| formula | symmetry | system | experimental value | method | remark | result |
|---|---|---|---|---|---|---|
| monoclinic tricobalt tetraselenide | - | - | - | HISS | - | largest local magnetic moment (spin contribution) 2.580 μB |
| monoclinic K2H2MnOF5 | P2_1/m | - | - | DFT-PBEsol | not the ground state | largest local magnetic moment (spin contribution) 3.323 μB |
| Ba2CuGe2O7 | P-421m | (100) surface, 12.7 Å film | - | DFT-r2SCAN | - | largest local magnetic moment (spin contribution) 0.682 μB |
| trigonal MgInVCl6 (11-20) surface | P312 | d_slab = 6.3 Å | - | DFT-PBEsol | doubtful: the result may have an error that comes from the set-up or the analysis | largest local magnetic moment (spin contribution) 1.696 μB |
| monoclinic KNaRu2O6 | C2/c | - | - | DFT-HSE06 | not the ground state | largest local magnetic moment (spin contribution) 0.495 μB |
| CuZn2P2O8 | P-1 | - | - | r²SCAN+D4 | - | largest local magnetic moment (spin contribution) 0.703 μB |
| tetragonal BaCrS2 | P4/nmm | - | - | r²SCAN+rVV10 | - | largest local magnetic moment (spin contribution) 3.356 μB |
| wolframite-type NiMoO4 | P2/c | - | NiMoO4 (C2/m): ordered moment = 1.45 μB (for Ni, 1.5 K, neutron powder diffraction) | WC | not the ground state | largest local magnetic moment (spin contribution) 1.499 μB |
| trigonal MnFeSi | P3m1 | - | - | DFT (LDA) | not the ground state; doubtful: the moment doesn't fit the electron count, so bands are partly filled on this k-mesh | largest local magnetic moment (spin contribution) 2.123 μB |
| triclinic NiBiAsO5 | P-1 | - | - | r²SCAN+rVV10 | - | largest local magnetic moment (spin contribution) 1.694 μB |
| monoclinic Cd6Hg4Zn2SbSe11 | Cm | - | - | PBEsol+D3(BJ)+U | doubtful: the moment doesn't fit the electron count, so bands are partly filled on this k-mesh | largest local magnetic moment (spin contribution) 0.119 μB |
| Cs4RhO4 | C2/m | - | - | vdW-DF-cx | - | largest local magnetic moment (spin contribution) 1.488 μB |
| tetragonal Cs2GeI4 | I4/mmm | neutral I-site vacancy (V_I) (next to 2 Ge), 35-atom host supercell | - | r²SCANh | - | largest local magnetic moment (spin contribution) 0.214 μB |
| trigonal SrFeO6I (11-20) surface | P312 | d_slab = 5.2 Å | - | HISS | not the ground state | largest local magnetic moment (spin contribution) 2.276 μB |
| Ba2NiB2O6 | C2/m | (100) surface, 12.3 Å film | - | AM05 | - | largest local magnetic moment (spin contribution) 1.585 μB |
| CsVAsPS7 | P1 | - | - | DFT-HSE06 | - | largest local magnetic moment (spin contribution) 1.881 μB; CsVP2S7–CsVAs2S7 mixing energy (C2 endmembers as reference) -1.111 meV atom⁻¹ |
| tetragonal neodymium ditelluride | P4/nmm | - | - | DFT-PBEsol | - | largest local magnetic moment (spin contribution) 3.056 μB |
| tetragonal Na2MnSnSe4 | P-4 | - | - | DFT-r2SCAN | - | largest local magnetic moment (spin contribution) 4.403 μB |
| monoclinic Rb2OsF2Cl4 | C2/m | - | - | DFT-PBEsol | - | largest local magnetic moment (spin contribution) 1.056 μB |
| monoclinic Mn2NiPtS4O16 | C2/m | - | - | HSEsol | - | largest local magnetic moment (spin contribution) 4.542 μB |
| tetragonal Rb2MnBr4 | I4/mmm | - | - | r²SCAN+rVV10 | - | largest local magnetic moment (spin contribution) 4.524 μB |
| hexagonal CoPd | P-6m2 | - | CoPd (phase not stated): ordered moment = 1.97 μB (for Co, neutron diffraction) | DFT-HSE06 | - | largest local magnetic moment (spin contribution) 2.359 μB |
| tetragonal KNaSmTaO5 (100) surface | P4/nmm | d_slab = 5.7 Å | - | DFT-r2SCAN | - | largest local magnetic moment (spin contribution) 4.903 μB |
| tetragonal ZnMn2Te4 | I4_1/amd | - | - | HISS | - | largest local magnetic moment (spin contribution) 4.502 μB |
| 2H-silver aluminate | - | Mo at the Ag position (Mo_Ag), 1 out of 8 | - | r²SCAN+D3(BJ)-ATM | doubtful: differences from other cells or methods may come from unequal k-meshes, smearings or other settings | largest local magnetic moment (spin contribution) 2.521 μB |
| tetragonal Cr2TeO6 | P4_2/mnm | - | ordered moment = 2.45 μB (for Cr, 4.2 K) | DFT-HSE06 | - | largest local magnetic moment (spin contribution) 2.603 μB |
| hexagonal Na2TaVSe4 (11-20) surface | P-6m2 | d_slab = 3.5 Å | - | PBEsol+SOC | - | largest local magnetic moment (spin contribution) 1.976 μB; maximum absolute local orbital moment 0.013 μB |
| Ca3AsClBr2 | P4/mmm | neutral As-on-Cl antisite, 28-atom cell | - | DFT-r2SCAN | doubtful: two programs disagree under PBEsol | largest local magnetic moment (spin contribution) 0.948 μB |
| monoclinic MnPt2Se6 | C2/m | - | - | DFT-r2SCAN | - | largest local magnetic moment (spin contribution) 3.358 μB |
| layered perovskite Rb2NiF4 | - | - | - | DFT-PBEsol | - | largest local magnetic moment (spin contribution) 1.564 μB |
| monoclinic gadolinium niobate (110) surface | C2/c | d_slab = 4.8 Å | - | HSEsol | - | largest local magnetic moment (spin contribution) 6.901 μB |
| rhombohedral Mn2HfSnO6 | R3 | - | - | LDA+U | - | largest local magnetic moment (spin contribution) 4.523 μB |